SevenNet-0+D3(BJ) (machine-learned potential) gives Li8Ge2SO7 (Pm) a cell volume per atom of 10 Å³/atom.
r²SCAN+D3(BJ) gives Mo2S3Te (Cm) a cell volume per atom of 20 Å³/atom.
r²SCAN+D3(BJ) gives monoclinic MgZnI₄ (P2/m) a cell volume per atom of 33 Å³/atom.
PET-OMat-S+D3(BJ) (machine-learned potential) gives trigonal WSeTe (P3̄m1) a cell volume per atom of 22 Å³/atom.
MACE-MPA-0+D3(BJ) (machine-learned potential) predicts that orthorhombic CdSb (Pbca) has a cell volume per atom of 29 Å³/atom. Experimentally, CdSb (Pbca) has a volume of 28.46 Å³/atom (diffraction).
PET-OMat-S (machine-learned potential) gives Ni2Cu3 (R-3m) a cell volume per atom of 11 Å³/atom.
DFT-PBEsol predicts that orthorhombic In₄Al₂B₂Sb₇As (Amm2) has a cell volume per atom of 28 Å³/atom.
DFT-PBEsol predicts that monoclinic Sc₃AlN₄ (C2/m) has a cell volume per atom of 11 Å³/atom.
MACE-MPA-0 (machine-learned potential) predicts that monoclinic GeZrO₄ (P2₁/m) has a cell volume per atom of 12 Å³/atom. Experiment gives GeZrO4 (I41/a) a volume of 10.41 Å³/atom (diffraction).
DFT-PBEsol predicts that rhombohedral CdZrS₃ (R3̄c) has a cell volume per atom of 22 Å³/atom.
PET-OMAD-S (machine-learned potential) gives orthorhombic IrAgSi₂ (Pmn2₁) a cell volume per atom of 15 Å³/atom.
DFT-PBEsol gives monoclinic Pb₆S₅Se (C2/m) a cell volume per atom of 26 Å³/atom.